{"compound": "GaCuMg2Se4", "space_group": "I-42m, tetragonal", "method": "DFT-PBEsol", "remark": "without LO-TO splitting", "highest phonon wavenumber at q = 0 (without LO–TO splitting) [cm-1]": 302}
{"compound": "2H-Si0.5Ge0.5", "system": "+1.2% shear strain between [11-20] and [0001]", "method": "DFT (r2SCAN)", "remark": "without LO-TO splitting", "highest phonon wavenumber at q = 0 (without LO–TO splitting) [cm-1]": 413, "experimental value": "Si0.5Ge0.5 (diamond-type random alloy, Fd-3m): highest zone-centre phonon = 490 cm⁻¹ (film, 300 K, Raman scattering)"}
{"compound": "ordered PtSe1.5Te0.5", "space_group": "P3m1, trigonal", "system": "+1% uniaxial strain along [1-100]", "method": "rVV10", "remark": "without LO-TO splitting", "highest phonon wavenumber at q = 0 (without LO–TO splitting) [cm-1]": 199}
{"compound": "4H-Ag", "space_group": "P63/mmc", "system": "+1% biaxial strain in the (0001) plane", "method": "EAM (force field)", "remark": "without LO-TO splitting", "highest phonon wavenumber at q = 0 (without LO–TO splitting) [cm-1]": 172}
{"compound": "Bi2MgTe4", "space_group": "R-3m, rhombohedral", "system": "+2.4% shear strain between [0001] and [1-100]", "method": "rVV10", "remark": "without LO-TO splitting", "highest phonon wavenumber at q = 0 (without LO–TO splitting) [cm-1]": 195}
{"compound": "Cr2Ti", "space_group": "Fd-3m, cubic", "system": "+2.25% shear strain between [001] and [110]", "method": "HSE12", "remark": "without LO-TO splitting", "highest phonon wavenumber at q = 0 (without LO–TO splitting) [cm-1]": 410}
{"compound": "ordered ZnSe0.25S0.5Te0.25", "space_group": "I-4, tetragonal", "system": "+1% biaxial strain in the (100) plane", "method": "DFT (r2SCAN)", "remark": "without LO-TO splitting", "highest phonon wavenumber at q = 0 (without LO–TO splitting) [cm-1]": 298}
{"compound": "AgAu2Cu2", "space_group": "C2/c, monoclinic", "system": "+1.5% biaxial strain in the (001) plane, other dimensions held", "method": "DFT-PBEsol", "remark": "without LO-TO splitting", "highest phonon wavenumber at q = 0 (without LO–TO splitting) [cm-1]": 201}
{"compound": "ordered Mg1.5Zn0.5In", "space_group": "P4/mmm, tetragonal", "method": "DFT-PBEsol", "remark": "without LO-TO splitting", "highest phonon wavenumber at q = 0 (without LO–TO splitting) [cm-1]": 207}
{"compound": "SnGaV4", "space_group": "P4/mmm, tetragonal", "method": "SevenNet-l3i5 (machine-learned potential)", "remark": "without LO-TO splitting", "highest phonon wavenumber at q = 0 (without LO–TO splitting) [cm-1]": 292}
{"compound": "CuNiCoTa", "space_group": "Pmmm, orthorhombic", "method": "hybrid DFT (HSE06)", "remark": "doubtful: a missing or small moment may come from starting with too little spin, or none; without LO-TO splitting", "highest phonon wavenumber at q = 0 (without LO–TO splitting) [cm-1]": 246}
{"compound": "Ag6TeO6", "space_group": "R-3, rhombohedral", "method": "DFT (r2SCAN)", "remark": "without LO-TO splitting", "highest phonon wavenumber at q = 0 (without LO–TO splitting) [cm-1]": 633}
{"compound": "InCa2PN4", "space_group": "Pmn21, orthorhombic", "method": "DFT-PBEsol", "remark": "without LO-TO splitting", "highest phonon wavenumber at q = 0 (without LO–TO splitting) [cm-1]": 918}
{"compound": "Al2BAs3", "space_group": "P3m1, trigonal", "system": "at 1.5 GPa", "method": "DFT (r2SCAN)", "remark": "without LO-TO splitting", "highest phonon wavenumber at q = 0 (without LO–TO splitting) [cm-1]": 644}
{"compound": "ScMgGe2", "space_group": "P4/mmm, tetragonal", "method": "DFT-PBEsol", "remark": "without LO-TO splitting", "highest phonon wavenumber at q = 0 (without LO–TO splitting) [cm-1]": 277}
{"compound": "NaFeS3", "space_group": "R-3", "method": "DFT (r2SCAN)", "remark": "without LO-TO splitting", "highest phonon wavenumber at q = 0 (without LO–TO splitting) [cm-1]": 423}
{"compound": "Si2CN4", "space_group": "Aea2", "system": "-2.4% uniaxial strain along [100]", "method": "GFN1-xTB (tight binding)", "remark": "without LO-TO splitting", "highest phonon wavenumber at q = 0 (without LO–TO splitting) [cm-1]": 2267}
{"compound": "Al3Ru4Si", "space_group": "Pmmm, orthorhombic", "method": "PET-OMat-S (machine-learned potential)", "remark": "without LO-TO splitting", "highest phonon wavenumber at q = 0 (without LO–TO splitting) [cm-1]": 357}
{"compound": "α-Ge3N4", "system": "+2.4% uniaxial strain along [11-20], other dimensions held", "method": "DFT-PBEsol", "remark": "without LO-TO splitting", "highest phonon wavenumber at q = 0 (without LO–TO splitting) [cm-1]": 855, "experimental value": "unstrained Ge3N4 (Fd-3m): highest zone-centre phonon = 856 cm⁻¹ (powder, Raman spectroscopy)"}
{"compound": "SrAg", "space_group": "R-3m", "method": "hybrid DFT (HSE06)", "remark": "without LO-TO splitting", "highest phonon wavenumber at q = 0 (without LO–TO splitting) [cm-1]": 148}
{"compound": "PdNiCo4Fe6", "space_group": "C2/m, monoclinic", "method": "DFT (r2SCAN)", "remark": "doubtful: it relaxed to a cell whose proportions differ from the given one's by over 8%; without LO-TO splitting", "highest phonon wavenumber at q = 0 (without LO–TO splitting) [cm-1]": 320}
{"compound": "CdPdAu6", "space_group": "I4/mmm", "method": "DFT (r2SCAN)", "remark": "without LO-TO splitting", "highest phonon wavenumber at q = 0 (without LO–TO splitting) [cm-1]": 155}
{"compound": "HgZn2SeTe2", "space_group": "Imm2", "method": "DFT-PBEsol", "remark": "without LO-TO splitting", "highest phonon wavenumber at q = 0 (without LO–TO splitting) [cm-1]": 216}
{"compound": "SnLiKS2", "space_group": "C2/m, monoclinic", "system": "at 2 GPa", "method": "DFT-PBEsol", "remark": "without LO-TO splitting", "highest phonon wavenumber at q = 0 (without LO–TO splitting) [cm-1]": 479}